BaLa2O5Pd (space group P4/mbm) by r2SCAN (remark: without LO-TO splitting) -> top zone-centre optical mode 662 cm⁻¹
GePtS (space group P213) by r2SCAN (remark: without LO-TO splitting) -> top zone-centre optical mode 353 cm⁻¹
ClNSi (space group Pmmn) by r²SCAN+D4 (remark: without LO-TO splitting) -> top zone-centre optical mode 831 cm⁻¹
Li2O2 (space group Pnma) by r2SCAN (remark: without LO-TO splitting) -> top zone-centre optical mode 873 cm⁻¹ [lab value: Li2O2 (P63/mmc): highest zone-centre phonon = 790 cm⁻¹ (powder, Raman)]
CsCl-type CsF by r2SCAN (remark: without LO-TO splitting) -> top zone-centre optical mode 90 cm⁻¹ [lab value: CsF (Fm-3m): highest zone-centre phonon = 127 cm⁻¹ (film, far-infrared transmission)]
C4O4Pb (space group C2/m) by r²SCAN+rVV10 (remark: without LO-TO splitting) -> top zone-centre optical mode 1796 cm⁻¹
O6Sc2W (space group Pnma) by r2SCAN (remark: without LO-TO splitting) -> top zone-centre optical mode 863 cm⁻¹
NbRu2ScTe2 (space group P-4m2) by r2SCAN (remark: without LO-TO splitting) -> top zone-centre optical mode 258 cm⁻¹